Computed values

B1WC run on orthorhombic In3Ga3As2P4 in #25 finished: calculated direct gap Eg,dir = 1.381 eV
TPSS run on 6H-SiC in P63mc finished: calculated direct gap Eg,dir = 3.081 eV; vs measured: SiC (3C, F-43m): smallest direct gap = 6.0 eV (298 K)
GGA-PBEsol run on Ga4AlP2As3 in R3m finished: calculated direct gap Eg,dir = 0.981 eV
r²SCAN+D3(BJ)-ATM run on MgGa2SnN4 in I-42m finished: calculated direct gap Eg,dir = 1.698 eV
HSE06 hybrid DFT run on CdHg2Mg2Te5 in R3m finished: calculated direct gap Eg,dir = 0.865 eV
BEEF-vdW run on orthorhombic RuAsP in #31 finished: calculated direct gap Eg,dir = 0.883 eV
HSE06 hybrid DFT run on monoclinic Mg3Zn2O5 in #12, (010) biaxial strain, ε = +0.75% finished: calculated direct gap Eg,dir = 4.688 eV, energy relative to the unstrained structure = 1.232 meV/atom, avg. in-plane stress (+ = tension) = 2.753 GPa
DSH run on zinc blende GaN, under an applied pressure of 3 GPa finished: calculated direct gap Eg,dir = 3.497 eV; vs measured: GaN (zincblende, F-43m) at ambient pressure: band gap = 3.24 eV (300 K, direct)
rVV10 run on Sr2AgP in R-3m finished: calculated direct gap Eg,dir = 0.522 eV
HSE06 hybrid DFT run on monoclinic Mg4ZnCdSe6 in #12 finished: calculated direct gap Eg,dir = 1.682 eV, harmonic mean of the directional hole effective masses = 0.694 m_e, VRH shear modulus G = 36.95 GPa, Young's modulus (Voigt–Reuss–Hill average) = 93.88 GPa, Voigt-Reuss-Hill Poisson ratio ν_VRH = 0.270, polycrystalline longitudinal sound velocity = 4.836 km s⁻¹
HSE06+D3 run on orthorhombic Br3F in #36, under an applied pressure of 2 GPa finished: calculated direct gap Eg,dir = 2.987 eV
DFT-LDA run on rhombohedral AgCl3 in #166 (remark: doubtful: it relaxed to a cell whose proportions differ from the given one's by over 8%) finished: calculated direct gap Eg,dir = 0.250 eV
HSE06 hybrid DFT run on tetragonal K2HgSiS4 in #121 finished: calculated direct gap Eg,dir = 2.561 eV, harmonic mean of the directional hole effective masses = 1.520 m_e
MS2 run on wurtzite ZnTe in P63mc finished: calculated direct gap Eg,dir = 1.625 eV; vs measured: ZnTe (P63mc): band gap = 2.3 eV (nanostructure, micro-photoluminescence of single nanowires at room temperature)
r²SCANh run on orthorhombic RuGa2 in #70 finished: calculated direct gap Eg,dir = 1.548 eV
optB88-vdW run on rhombohedral InGa3AlSb5 in #160, (0001) biaxial strain, ε = +2% (remark: doubtful: the gap is so narrow that the bands may be crossed or inverted) finished: calculated direct gap Eg,dir = 0.054 eV
HSE06 hybrid DFT run on rhombohedral Mg3ZnSe4 in #166 finished: calculated direct gap Eg,dir = 2.193 eV, harmonic mean of the directional hole effective masses = 0.550 m_e
HSEsol run on rhombohedral Na2PtI6 in #148, ε_[11-20] = +3%, uniaxial finished: calculated direct gap Eg,dir = 1.958 eV
CAM-B3LYP run on orthorhombic Mg2PdO4 in #65 finished: calculated direct gap Eg,dir = 6.579 eV
HSE06 hybrid DFT run on hexagonal perovskite BaNiO3, (0001) biaxial strain, ε = +3% finished: calculated direct gap Eg,dir = 3.201 eV
HSE06 hybrid DFT run on rhombohedral Ca2BiBr in #166, under uniaxial strain of +2% in the [0001] direction, other dimensions fixed finished: calculated direct gap Eg,dir = 1.134 eV, energy relative to the unstrained structure = 1.368 meV/atom, applied uniaxial stress (σ > 0 for tension) = 0.651 GPa
DD-RSH-CAM+SOC run on rhombohedral KLaS2 in #166, ε_[1-100] = -3%, uniaxial finished: calculated direct gap Eg,dir = 4.374 eV
HSE06 hybrid DFT run on orthorhombic Ag2ZnO2 in #72 finished: calculated direct gap Eg,dir = 1.697 eV
LDA (VWN) run on monoclinic Ca6S5Se in #12, under uniaxial strain of -3% in the [100] direction, other dimensions fixed finished: calculated direct gap Eg,dir = 2.645 eV
DFT-LDA run on trigonal Al2AsSb in #156, (10-10) biaxial strain, ε = -3.6% (remark: doubtful: the gap is so narrow that the bands may be crossed or inverted) finished: calculated direct gap Eg,dir = 0.126 eV
RS-DDH run on orthorhombic GeSi5C6 in #21, in the SnSi5C6 lattice finished: calculated direct gap Eg,dir = 2.367 eV
evGW@r²SCAN run on tetragonal Cs6Au4BrCl in #139 finished: calculated direct gap Eg,dir = 3.661 eV
GGA-PBEsol run on monoclinic Cd2Zn4S2TeSe3 in #5, in the Mg2Zn4S2TeSe3 lattice finished: calculated direct gap Eg,dir = 0.951 eV
GGA-PBEsol run on orthorhombic HfSnGe2O8 in #44 finished: calculated direct gap Eg,dir = 1.558 eV
TASK run on tetragonal Mg2CuAlSe4 in #121 finished: calculated direct gap Eg,dir = 2.880 eV
r²SCAN0 run on trigonal IrTeI in #156 finished: calculated direct gap Eg,dir = 2.614 eV
HSE06 hybrid DFT run on ilmenite-type LiNbO3, (11-20) biaxial strain, ε = +2% finished: calculated direct gap Eg,dir = 5.543 eV, energy relative to the unstrained structure = 3.875 meV/atom, avg. in-plane stress (+ = tension) = 2.664 GPa; vs measured: unstrained LiNbO3 (R3c): smallest direct gap = 4.0 eV (single crystal, 298 K, direct transition)